## hexagonal graphite (C), (0001) plane strained biaxially by +1%
GFN1-xTB (tight binding) results
average volume per atom: 8.7 Å3/atom
experiment: unstrained C (P63/mmc): volume 8.82 Å³/atom (diffraction)

## W<sub>2</sub>SO<sub>9</sub> in Cmmm, under 6 GPa pressure
SevenNet-l3i5 (machine-learned potential) results
average volume per atom: 13.2 Å3/atom

## ZrHf<sub>3</sub>O<sub>8</sub> in P-42m
PET-MAD-S 1.6+D3(BJ) (machine-learned potential) results
average volume per atom: 11.1 Å3/atom

## Cd<sub>3</sub>F<sub>2</sub>Br<sub>2</sub>Cl<sub>2</sub> in Fmmm, -0.5% [001] uniaxial strain
CHGNet 0.3.0 (machine-learned potential) results
average volume per atom: 30.1 Å3/atom

## GaInAs<sub>2</sub> in Cm
MACE-MPA-0 (machine-learned potential) results
average volume per atom: 26.8 Å3/atom

## RhRu<sub>5</sub> in Pmm2
PET-OMAD-S (machine-learned potential) results
average volume per atom: 13.3 Å3/atom

## GeSiO<sub>4</sub> in P6<sub>3</sub>
DFT-PBE results
average volume per atom: 17.0 Å3/atom

## WVS₃Se in P3m1
PBE+D3(BJ) results
average volume per atom: 17.6 Å3/atom